Nb3MnP4 in P-6m2 by r2SCAN+rVV10 (remark: the magnetic order is undecided) -> largest atomic moment 3.01 μB, magnetisation 0.29 T, size of the spin polarisation at Fermi level 12 %, lead of parallel spins over the best other order 0.0 meV per magnetic atom
NaCrTe2 in P63/mmc by DFT-r2SCAN -> largest atomic moment 3.22 μB, magnetisation 0.00 T, lead of parallel spins over the best other order -2 meV per magnetic atom; vs experimental value: NaCrTe2 (P-3m1): saturation moment per atom 0.65 μB (single crystal, in a saturating field, 2 K, SQUID magnetometry)
Lu2MoO5 in I4/m by DFT-r2SCAN -> largest atomic moment 0.32 μB, magnetisation 0.00 T, lead of parallel spins over the best other order -27.1 meV per magnetic atom
Sc5Ge2 in Ibam by DFT-r2SCAN (remark: the magnetic order is undecided) -> largest atomic moment 0.35 μB, magnetisation 0.00 T, size of the spin polarisation at Fermi level 0.00 %, lead of parallel spins over the best other order -2 meV per magnetic atom
tetragonal CrGe₂ in P4/mmm by DFT-r2SCAN -> largest atomic moment 2.17 μB, magnetisation 0.00 T, size of the spin polarisation at Fermi level 0.00 %, lead of parallel spins over the best other order -26.6 meV per magnetic atom
Co2MnSi in Cmcm by DFT-r2SCAN -> largest atomic moment 3.14 μB, magnetisation 1.33 T, size of the spin polarisation at Fermi level 99 %, lead of parallel spins over the best other order 110 meV per magnetic atom; vs experimental value: Co2MnSi (Fm-3m): saturation magnetisation 1.282 T (bulk); Co2MnSi (L21, Fm-3m): ordered moment 3.6 μB (for Mn)
orthorhombic V₄MnNiIrSn in Pmm2 by DFT-r2SCAN -> largest atomic moment 3.35 μB, magnetisation 0.00 T, size of the spin polarisation at Fermi level 0.00 %
orthorhombic MoMn in Cmme by DFT-r2SCAN -> largest atomic moment 3.70 μB, magnetisation 0.00 T, size of the spin polarisation at Fermi level 0.00 %, lead of parallel spins over the best other order -173 meV per magnetic atom
tetragonal LaTi₄Pd₂ in P4₂/mnm by DFT-r2SCAN -> largest atomic moment 0.48 μB, magnetisation 0.00 T, size of the spin polarisation at Fermi level 0.00 %, lead of parallel spins over the best other order -16 meV per magnetic atom
Li4Ni2Fe3CrO10 in P-1 by r2SCAN+U (remark: the magnetic order is undecided) -> largest atomic moment 3.99 μB, magnetisation 1.43 T, lead of parallel spins over the best other order 0.0 meV per magnetic atom
cubic Cr₃Be₃C in Fd3̄m by DFT-r2SCAN -> largest atomic moment 1.64 μB, magnetisation 0.00 T, size of the spin polarisation at Fermi level 0.00 %, lead of parallel spins over the best other order -64 meV per magnetic atom
ZnMn4O5 in I-4 by r2SCAN+U -> largest atomic moment 3.99 μB, magnetisation 0.00 T, lead of parallel spins over the best other order -142 meV per magnetic atom
orthorhombic NiFe₂O₄ in Pmma by r2SCAN+U -> largest atomic moment 3.95 μB, magnetisation 0.32 T, lead of parallel spins over the best other order -194 meV per magnetic atom; vs experimental value: NiFe2O4 (Fd-3m): ordered moment 4.73 μB (for Fe, octahedral site, neutron diffraction); NiFe2O4 (trevorite, Fd-3m): saturation magnetisation 0.339 T
hexagonal GdIBr in P6₃mc by r2SCAN+rVV10 (remark: the magnetic order is undecided) -> largest atomic moment 7.35 μB, magnetisation 0.94 T, lead of parallel spins over the best other order 0.0 meV per magnetic atom
LuMoGe in P-62m by DFT-r2SCAN -> largest atomic moment 0.80 μB, magnetisation 0.00 T, size of the spin polarisation at Fermi level 0.00 %, lead of parallel spins over the best other order -8 meV per magnetic atom
cubic Co₄Ni in P2₁3 by DFT-r2SCAN -> largest atomic moment 2.00 μB, magnetisation 1.74 T, size of the spin polarisation at Fermi level 72 %, lead of parallel spins over the best other order 220 meV per magnetic atom; vs experimental value: Ni0.2Co0.8 (alloy, hcp, P63/mmc): saturation magnetisation 1.635 T
orthorhombic LuIrO₄ in Cmc2₁ by DFT-r2SCAN (remark: the magnetic order is undecided) -> largest atomic moment 0.79 μB, magnetisation 0.00 T, size of the spin polarisation at Fermi level 0.00 %, lead of parallel spins over the best other order -2 meV per magnetic atom
orthorhombic BeCrO₃ in Pmn2₁ by DFT-r2SCAN (remark: the magnetic order is undecided) -> largest atomic moment 1.84 μB, magnetisation 0.55 T, size of the spin polarisation at Fermi level 100 %, lead of parallel spins over the best other order 0.0 meV per magnetic atom
TiTaMn2 in Fm-3m by DFT-r2SCAN -> largest atomic moment 0.72 μB, magnetisation 0.13 T, size of the spin polarisation at Fermi level 53 %
Mg4Fe9Cu2Cd3Al10 in Pmmm by r2SCAN+rVV10 -> largest atomic moment 2.15 μB, magnetisation 0.00 T, size of the spin polarisation at Fermi level 0.00 %, lead of parallel spins over the best other order -50 meV per magnetic atom
triclinic Lu₂NiO₄ in P1̄ by r2SCAN+U (remark: the magnetic order is undecided) -> largest atomic moment 1.69 μB, magnetisation 0.26 T, lead of parallel spins over the best other order 0.0 meV per magnetic atom
InGaV2O6 in P21 by r2SCAN+U -> largest atomic moment 1.52 μB, magnetisation 0.00 T, lead of parallel spins over the best other order -13 meV per magnetic atom
tetragonal Ti₈Co₂CuC₈ in I4/mmm by DFT-r2SCAN -> largest atomic moment 1.74 μB, magnetisation 0.00 T, size of the spin polarisation at Fermi level 0.00 %, lead of parallel spins over the best other order -7 meV per magnetic atom
FeTa3N6 in P-1 by DFT-r2SCAN -> largest atomic moment 3.46 μB, magnetisation 0.00 T, lead of parallel spins over the best other order -151 meV per magnetic atom